Simulation summary

Within rev-vdW-DF2, gallium nitride (GaN) (space group P63/mmc) (external pressure of 2 GPa) is found to have a calculated min. direct gap of 1.642 eV. In the lab, GaN (hexagonal, P63mc) at ambient pressure shows a band gap of 3.4 eV.
Mg2SbS2 (space group P63/mmc) was studied in r²SCAN+D3(BJ) (remark: doubtful), where its mean density of states in a window of roughly ±0.2 eV centred on EF equals 0.828 states/eV per atom.
NiPt (space group R-3m) was studied in DFT-LDA, where its net spin moment equals 0.42 μ_B/atom. In the lab, Ni0.5Pt0.5 (alloy, Fm-3m) shows a saturation moment per atom of 0.22 μB (average moment per atom).
ordered InP0.6As0.4 (space group Cm) (-0.5% strain applied along the [001] axis) was studied in GFN1-xTB (tight binding), where its volume equals 27.1 Å³ per atom.
A sheet of WSeTe was studied in DFT (PBEsol), where its unit-cell parameter a equals 3.383 Å, its nearest-neighbor distance averaged over all atoms equals 2.594 Å, its separation of the outermost nuclei along the surface normal equals 3.492 Å, its shortest Se–neighbor distance in the first coordination shell equals 2.538 Å and its distance from selenium to the furthest atom in its first coordination sphere equals 2.538 Å.
Within DFT-LDA, MgHg3Zn4S8 (space group Pm) (+2.25% uniaxial strain along [100], other dimensions held) is found to have a calculated min. direct gap of 0.457 eV.
MoCrO6 (space group Amm2) ((001)-plane biaxial strain: +2.4%) was studied in DFT (PBEsol) (remark: doubtful), where its calculated band-gap energy equals 1.27 eV.
ordered CuGa0.5Al0.5O2 (space group P-3m1) was studied in PW91 (remark: doubtful: it includes the strain energy of another functional's geometry), where its formation enthalpy equals -1.69 eV atom⁻¹.
Ta2NbCN2 (space group Pm) (+1.5% uniaxial strain along [010]) was studied in DFT (PBEsol), where its mean density of states in a window of roughly ±0.2 eV centred on EF equals 0.223 states/eV per atom.
BaZrGe2 (space group Pmn21) (-1% strain applied along the [010] axis) was studied in DFT (PBEsol), where its calculated band-gap energy equals 0.00 eV.
Within DFT (PBEsol), ordered RbCl0.6Br0.4 (space group Immm) ((001)-plane biaxial strain: +1%) is found to have a volume of 37.3 Å³ per atom.
Within PW91, HgMnSe2 (space group R3m) is found to have a maximum local spin moment of 4.267 μB.